| Formula | Symmetry | System | measured | Method | Average volume per atom [Å³ per atom] |
|---|---|---|---|---|---|
| Mg3Sn2O5 | I4/mmm | - | - | PBEsol+U | 14 |
| tetragonal Mn₂La₂O₃Se₂ | I4/mmm, tetragonal | -1% strain applied along the [100] axis | - | MACE-MPA-0 (machine-learned potential) | 19 |
| zinc-blende SiGe | - | (001) in-plane biaxial strain of -1.5% | - | r2SCAN meta-GGA | 21 |
| MoB2 | P63/mmc | at 16 GPa | MoB2 (P6/mmm) at ambient pressure: volume = 8.14 Å³/atom (diffraction) | PW91 | 9 |
| orthorhombic Zn₂SnO₃ | Cmc2₁, orthorhombic | - | - | DFT (PBE) | 14 |
| chalcopyrite AgInSe2 | I-42d | - | volume = 27.00 Å³/atom (diffraction) | SevenNet-l3i5 (machine-learned potential) | 29 |
| rhombohedral SnZn₂GeO₆ | R3, rhombohedral | (0001) in-plane biaxial strain of +0.75% | - | DFT (PBE) | 11 |
| trigonal Sn₃SSeTe | P3m1, trigonal | - | - | DFT (PBEsol) | 27 |
| trigonal MoNbN₂ | P-3m1, trigonal | - | - | PET-MAD-S 1.6 (machine-learned potential) | 10 |
| B2 NiAl | Pm-3m | -1% biaxial strain in the (110) plane | unstrained NiAl (Pm-3m): volume = 11.96 Å³/atom (diffraction) | PET-MAD-S 1.6 (machine-learned potential) | 12 |
| rhombohedral HfZrCN | R3m, rhombohedral | - | - | LAK | 13 |
| tetragonal iron diantimonide | I4/mcm, tetragonal | -0.5% strain applied along the [001] axis | unstrained FeSb2 (Pnnm): volume = 20.32 Å³/atom (diffraction) | MACE-MPA-0 (machine-learned potential) | 20 |
| tetragonal GeSb₂S₄ | I-4m2, tetragonal | - | - | DFT (PBEsol) | 22 |
| trigonal HgCdTe₂ | P3m1, trigonal | - | - | DFT (PBE) | 37 |
| tetragonal VTiO₄ | I4₁md, tetragonal | - | - | SevenNet-0 (machine-learned potential) | 11 |
| monoclinic In₂AlScN₄ | P2/m, monoclinic | (001) in-plane biaxial strain of -1% | - | DFT (PBEsol) | 11 |
| tetragonal Zn₄CdS₅ | I-4m2, tetragonal | - | - | DFT-LDA | 20 |
| rhombohedral AlBiO₃ | R3m, rhombohedral | - | - | DFT (PBE) | 12 |
| rock-salt aluminium arsenide | Fm-3m, cubic | - | AlAs (F-43m): volume = 22.67 Å³/atom (diffraction) | PET-MAD-S 1.6 (machine-learned potential) | 18 |
| PtCoSi4 | R-3m | at 16 GPa | - | SevenNet-l3i5 (machine-learned potential) | 13 |
| AuAg3 | Pmmn | +1.2% uniaxial strain along [010] | - | DFT (PBEsol) | 17 |
| tetragonal Sc₂YP₃ | P4/mmm, tetragonal | - | - | r2SCAN meta-GGA | 20 |
| rhombohedral NiFe₅ | R-3m, rhombohedral | - | - | MEAM (force field) | 14 |
| wurtzite aluminium antimonide | - | (0001) in-plane biaxial strain of +2.4% | unstrained AlSb (F-43m): volume = 28.86 Å³/atom (diffraction) | DFT (PBE) | 31 |
| rhombohedral Al₂NP | R3m, rhombohedral | +1.6% strain applied along the [1-100] axis | - | BLYP | 16 |
| hexagonal LiKTe₂ | P6₃/mmc, hexagonal | at 6 GPa | - | r2SCAN meta-GGA | 28 |
| Sn6SiC5 | Cm | - | - | PET-OMAD-S (machine-learned potential) | 18 |
| cubic BaFeO3 | Pm-3m | - | BaFeO3 (R3m): volume = 13.08 Å³/atom (293 K, diffraction) | PET-OMat-S (machine-learned potential) | 13 |
| monoclinic NbHfO₄ | P2₁, monoclinic | - | - | DFT (PBEsol) | 11 |
| cubic vanadium(IV) sulfide | Pa-3, cubic | (001) in-plane biaxial strain of +1% | - | CHGNet 0.3.0 (machine-learned potential) | 16 |
| δ-tantalum mononitride | - | - | TaN (P6/mmm): volume = 11.28 Å³/atom (diffraction) | DFT (PBEsol) | 10 |
| monoclinic AlGa₃P₄ | Cm, monoclinic | - | - | DFT (PBE) | 21 |